Computed values

compound, space group, system, method, remark, result, expt.
Sc3BPb, Pm-3m, +4.5% shear strain between [110] and [001], WC, -, density of states within about 0.2 eV of the Fermi level 0.280 states/eV per atom, -
Al2PAs, P3m1, +2.4% biaxial strain in the (0001) plane, GGA-PBE, -, volume 23 Å³ per atom, -
MoCu, R-3m, -, GGA-PBEsol, -, formation energy 0.3 eV per atom, -
Fe3NiB4, Pm, +0.8% biaxial strain in the (010) plane, optB88-vdW, -, density of states within about 0.2 eV of the Fermi level 0.582 states/eV per atom; spin polarisation near the Fermi level -61.02 %; largest spin moment on one atom 1.009 μB, -
NaAg2SbTe4, I-42m, -, GGA-PBE, -, volume 37 Å³ per atom, -
NbMoGe2Si2, F222, -, PET-OMat-S (machine-learned potential), without LO-TO splitting, highest zone-center phonon 350 cm⁻¹, -
beryllium telluride, F-43m, -, PET-OMAD-S (machine-learned potential), -, longitudinal speed of sound in a polycrystal 4.620 km/s; transverse speed of sound in a polycrystal 2.735 km/s; elastic Debye temperature 321.3 K, -
demicheleite-(Br) (bismuth thiobromide), -, -, CHGNet 0.3.0+D3(BJ) (machine-learned potential), doubtful: it relaxed to a cell whose proportions differ from the given one's by over 8%; without LO-TO splitting, highest zone-center phonon 226 cm⁻¹, "highest zone-centre phonon = 287 cm⁻¹ (at room temperature, by Raman spectroscopy, on crystals)"
diindium monoxide, Pn-3m, -, GGA-PBEsol, -, volume 21 Å³ per atom, -
Ta2WMo2, I4mm, +0.75% biaxial strain in the (001) plane, PET-OMat-S (machine-learned potential), -, "energy relative to the unstrained cell 2.364 meV/atom; mean in-plane stress, positive in tension 2.995 GPa", -
Tb6Y4CoAl3, P6_3/mmc, -, GGA-PBE, -, formation energy -0.2 eV per atom, -
Hf2Nb2CN3, Pm, +1.5% biaxial strain in the (001) plane, r²SCAN, -, volume 12 Å³ per atom, -
open-framework elemental silicon (Si24), -, +1.5% biaxial strain in the (100) plane, spline MEAM (force field), -, volume 21 Å³ per atom, unstrained Si (Fd-3m): volume = 20.02 Å³/atom (diffraction)
AgCuIn2Se4, Aem2, -, GGA-PBE, -, density 5.449 g/cm³; mean distance to the nearest neighbour 2.504 Å; lattice constant a 8.484 Å; lattice constant b 8.496 Å; lattice constant c 12.12 Å, -
Ru3Ir, Imm2, -1.6% biaxial strain in the (100) plane, CHGNet 0.3.0 (machine-learned potential), -, "energy relative to the unstrained cell 7.213 meV/atom; mean in-plane stress, positive in tension -5.576 GPa", -
CdSnSbBi, R3m, -, GGA-PBE, -, density 7.568 g/cm³; mean distance to the nearest neighbour 3.070 Å; lattice constant a 4.446 Å; lattice constant c 21.60 Å; mean distance from the Cd site to its 7 nearest neighbours 3.119 Å, -